Calculated properties

Sn2ZnNi (P-3m1) by PET-OMat-S (machine-learned potential) -> lowest optical phonon at the zone centre (negative if imaginary) 98.74 cm⁻¹
H2O (P42nm) by LDA -> volume 5.2 Å³ per atom [measured: H2O (R-3): volume 8.32 Å³/atom (diffraction)]
MnGe3S2Se2 (Imm2) by PBE -> lattice constant a 5.490 Å, lattice constant b 5.524 Å, lattice constant c 10.96 Å, density 4.943 g/cm³, mean distance to the nearest neighbour 2.620 Å, shortest distance from Mn to its first shell of neighbours 2.505 Å
Pt2Ti2GeSi (R3m), (11-20) plane strained biaxially by +1% by PBE0 -> theoretical smallest direct gap 2.665 eV
AlMoTiC (P-3m1), (0001) plane strained biaxially by +1% by PET-OMat-S (machine-learned potential) (remark: without LO-TO splitting) -> highest zone-center phonon frequency 642 cm⁻¹
Zn2HgSeTe2 (P3m1), (10-10) plane strained biaxially by +3% by r²SCANh -> theoretical band gap 0.75 eV
PdCo2HfSi4 (Pm), (010) plane strained biaxially by -0.75% by PBE -> longest distance from Si to its first shell of neighbours 3.021 Å, strain normal to the (010) plane 1.004 %
LaCrO3 (Pm-3m) by PBE (remark: not the ground state) -> formation energy -2.72 eV per atom [measured: LaCrO3 (Pnma): formation enthalpy -1536 kJ/mol (298.15 K, from solid-state cell emf measured at 875-1175 K)]
TiHfS4 (Pc) by PBEsol -> lattice constant a 5.883 Å, lattice constant b 6.185 Å, lattice constant c 5.933 Å, density 5.455 g/cm³, mean distance to the nearest neighbour 2.432 Å, β of the conventional cell 90.87 °
Sc2TaNbO8 (I-4) by r²SCAN+rVV10 -> formation energy -3.44 eV per atom
AlScLa2O6 (R-3), (0001) plane strained biaxially by -1.6% by HSEsol -> theoretical smallest direct gap 6.068 eV
B1 LiCl, (110) plane strained biaxially by +2.4% by PET-OMAD-S (machine-learned potential) -> energy relative to the unstrained cell 4.068 meV/atom, mean in-plane stress, positive in tension 1.634 GPa
B8 BaO, -2.4% strain along [1-100], no Poisson relaxation by vdW-DF -> theoretical band gap 2.52 eV [measured: unstrained BaO (phase not stated): band gap 3.8 eV (123 to 303 K)]
NbSc2SrO6 (R32) by PBEsol -> density of states within about 0.2 eV of the Fermi level 0.490 states/eV per atom
Ni2CoSi6 (Immm), ε_[100] = -1%, uniaxial by PET-OMat-S (machine-learned potential) -> volume 13.0 Å³ per atom
Sb2S3, isolated sheet, in-plane uniaxial ε = -2%, ⊥ shortest lattice translation by r²SCAN -> electron affinity 4.10 eV
NbTaAs2 (Pm) by PET-OMAD-S (machine-learned potential) -> shear modulus (Hill average) 42.12 GPa, Young's modulus (Hill average) 115.7 GPa, Poisson's ratio (Hill average) 0.373, longitudinal speed of sound in a polycrystal 4.820 km/s, transverse speed of sound in a polycrystal 2.167 km/s, elastic Debye temperature 269.8 K
ZrPtS4 (P2/m), -1.5% biaxial strain in the (100) plane by PET-OMAD-S+D3(BJ) (machine-learned potential) -> energy relative to the unstrained cell 3.454 meV/atom, mean in-plane stress, positive in tension -2.079 GPa
KB2C6 (Amm2), ε_[010] = +1%, uniaxial by PBE -> longest distance from B to its first shell of neighbours 1.539 Å, mean transverse strain -0.147 %
ZrTi3N4 (Cmmm) by LAK -> density of states within about 0.2 eV of the Fermi level 0.410 states/eV per atom
SnNiCu2S4 (I-4) by PBEsol -> net magnetic moment 0.07 μB per atom
B-Nb2O5 (C2/c), +1.6% strain along [010], no Poisson relaxation by HSE06+D3(BJ) -> theoretical smallest direct gap 4.159 eV [measured: unstrained Nb2O5 (orthorhombic T-phase, Pbam): band gap 3.42 eV (powder, UV-vis spectroscopy)]
rutile-type TaO2 by r²SCAN (remark: doubtful: it includes the strain energy of another functional's geometry) -> formation energy -2.83 eV per atom
Nb3Ta4C7 (R3m), (0001) plane strained biaxially by +2%, remaining dimensions unchanged by PET-OMat-S (machine-learned potential) -> energy relative to the unstrained cell 18.33 meV/atom, mean in-plane stress, positive in tension 12.54 GPa
Al3In2As5 (C2), (001) plane strained biaxially by -2% by PBE -> volume 25.0 Å³ per atom
SnCdSeTe (R3m) by vdW-DF-cx -> density of states within about 0.2 eV of the Fermi level 0.142 states/eV per atom
MgHfBi2 (R-3m) by PET-OMAD-S (machine-learned potential) -> volume 26.6 Å³ per atom
AlGaSb2 (F-43m) by PBEsol -> energy relative to the P-4m2 order -0.794 meV/atom
AlGaSc2N4 (Cm) by PBE -> shortest distance from N to its first shell of neighbours 2.090 Å, longest distance from N to its first shell of neighbours 2.325 Å
LuLaO3 (P3m1) by AM05 (remark: doubtful) -> mean electron effective mass 1.16 electron masses
Ga2B4N3P3 (P3m1) by rev-vdW-DF2 -> density of states within about 0.4 eV of the Fermi level 0.179 states/eV per atom
CuAu-ordered GaAlN2, (001) plane strained biaxially by -1% by PBEsol -> lowest optical phonon at the zone centre (negative if imaginary) 248.6 cm⁻¹